Calculated properties

According to DFT-LDA, Al₃ScO₆ (R3̄, #148) has a calculated band gap of 4.58 eV.
At the r²SCAN level, CsNa₂RhCl₆ (R3̄, #148) (2 GPa) (remark: without LO-TO splitting) shows a maximum zone-center phonon frequency (no LO-TO splitting) of 324 cm^-1.
According to r²SCAN, double perovskite Cs2NaYI6 (Fm-3m) has a calculated band gap of 3.59 eV. As measured, Cs2NaYI6 (P21/c) has an optical gap of 3.65 eV (powder, diffuse reflectance).
According to GGA-PBEsol, Ru₂Al₃ (I4/mmm, #139) (remark: without LO-TO splitting) has a maximum zone-center phonon frequency (no LO-TO splitting) of 409 cm^-1.
At the MACE-MPA-0 (machine-learned potential) level, SrMgIrGa (R3m, #160) shows a polycrystalline shear modulus in the Voigt-Reuss-Hill approximation of 20.64 GPa, a Hill Young's modulus EH of 53.35 GPa, a single-crystal elastic constant C11 of 114.0 GPa, a single-crystal elastic constant C12 of 46.43 GPa, a single-crystal elastic constant C13 of 26.18 GPa and a single-crystal elastic constant C33 of 35.97 GPa.
At the HSE03 level, Ag2Se (P-3m1) shows a density of electronic states g(E) within roughly 0.2 eV on either side of the Fermi level of 0.078 states/eV per atom.
According to r²SCAN, InSnSb (F4̄3m, #216) has a crystallographic density Dx of 6.374 g/cm3, an average nearest-neighbor distance of 3.109 Å, a lattice constant a of 7.181 Å and a mean distance d_avg of the 8 nearest atoms from the In site of 3.109 Å.
According to GGA-PBEsol, SrCd₂F₆ (P3̄1m, #162) has a single-crystal elastic constant C33 of 56.42 GPa, a single-crystal elastic constant C44 of 30.84 GPa, a highest phonon frequency at q = 0 for the cell used in the calculation of 403.7 cm^-1, a Poisson's ratio (Hill) of 0.357, a polycrystalline longitudinal sound velocity of 4.241 km/s and a shear sound speed (polycrystalline) of 1.998 km/s.
According to r²SCAN0+SOC, InGa₃As₂Sb₂ (R3m, #160) (+3% isotropic strain within the (112̄0) plane) has an atomic volume of 28.0 Å³/atom.
According to PET-OMat-S (machine-learned potential), Pt2Pd2Hg (Immm) has a bulk elastic modulus of 169 GPa.
According to r²SCAN, BeCd3ZnTe5 (R3m) has a crystallographic density Dx of 5.564 g/cm3, an average nearest-neighbor distance of 2.665 Å, a lattice constant a of 4.439 Å, a c of 55.08 Å and a mean distance d_avg of the 4 nearest atoms from the Be site of 2.597 Å.
At the r²SCAN level, Tl₂HgSiSe₄ (I4̄2m, #121) shows a calculated band gap of 1.22 eV.
At the r²SCAN level, Gd3GaO (Pm-3m) (-2.4% uniaxial strain along [001]) (remark: not the ground state) shows a net magnetic moment μ of 4.43 Bohr magnetons per atom.
At the r²SCAN level, AuPd₄In (P3m1, #156) (keeping the AuAg₄In lattice) shows a polarization-averaged intraband plasma energy of 4.370 eV, a ħω_p,ab of 4.603 eV, an unscreened plasma frequency along c of 3.861 eV, an orientationally averaged ρλ figure of merit of 12.22 10⁻¹⁶ Ω m², a basal-plane ρλ of 9.906 10⁻¹⁶ Ω m² and a ρ0 × λ (∥ c) of 22.90 10⁻¹⁶ Ω m².
At the GGA-PBEsol level, NbAu (P4/nmm, #129) shows a single-crystal elastic constant C44 of 56.31 GPa.
At the PET-MAD-S 1.6 (machine-learned potential) level, Sc5InN6 (P2/m) shows a heat of formation of -1.84 eV/atom.
At the SevenNet-0 (machine-learned potential) level, ordered MgS₀.₂₅Se₀.₇₅ (Pmmm, #47) shows an atomic volume of 20.2 Å³/atom.
At the HSE level, Hf₃TaO (Pm3̄m, #221) (+3% uniaxial strain parallel to [110]) (remark: without LO-TO splitting) shows a maximum zone-center phonon frequency (no LO-TO splitting) of 505 cm^-1.
At the MACE-MPA-0 (machine-learned potential) level, Ba₃CuAg₂O₆ (C2/m, #12) shows a bulk elastic modulus of 81 GPa.
According to GGA-PBEsol, KCdF₂Br (P4/mmm, #123) has a heat of formation of -2.01 eV/atom.
At the MS2 level, YHfPtPd (F4̄3m, #216) shows a density of electronic states g(E) within roughly 0.2 eV on either side of the Fermi level of 0.804 states/eV per atom and a ⟨vF⟩ of 4.845 10⁵ m/s.
At the HSE level, In2Ga3P3As2 (R3m) (+1.5% biaxial strain in the (11-20) plane, other dimensions held) shows a calculated min. direct gap of 0.692 eV, a strain energy of 5.730 meV atom⁻¹ and an avg. in-plane stress (+ = tension) of 2.518 GPa.
At the BEEF-vdW level, NiWS4 (P2/c) shows a density of electronic states g(E) within roughly 0.4 eV on either side of the Fermi level of 0.614 states/eV per atom.
According to HSE06+BSE, Ba2GaTaO6 (Fm-3m) has an Eb (lowest direct exciton) of 1.009 eV and a refractive index n at 589 nm with electron-hole interaction of 2.166.
According to HISS, Ru₃Cu₂Al₅ (P4/mmm, #123) has a calculated band gap of 0.00 eV.
According to GGA-PBEsol, Cd2GaPN4 (Pmn21) has a bulk elastic modulus of 166 GPa.
At the HSE level, YRu (Pm3̄m, #221) (remark: without LO-TO splitting) shows a maximum zone-center phonon frequency (no LO-TO splitting) of 168 cm^-1.
At the GGA-PBEsol level, ordered Mg₀.₅Zn₀.₅O (P4/mmm, #123) (-1% uniaxial strain parallel to [110]) shows a strain energy of 0.712 meV atom⁻¹ and a σ (uniaxial, tension positive) of -2.082 GPa.
According to r²SCAN, Sr₂CdP₂ (P3m1, #156) (remark: doubtful) has a harmonic mean of the directional hole effective masses of 0.585 m0.
According to GGA-PBEsol, Hg₆S₅Se (Pmm2, #25) has an atomic volume of 25.9 Å³/atom.
At the r²SCAN level, CaLaAsSe (R3m) shows a static dielectric constant ε0 of 18.8.
According to PET-OMAD-S+D3(BJ) (machine-learned potential), K₄ZnSb₂ (R3̄m, #166) (+2% equibiaxial strain in (101̄0), other strain components zero) has a lowest ω_opt(Γ) (< 0 if imaginary) of 23.09 cm^-1.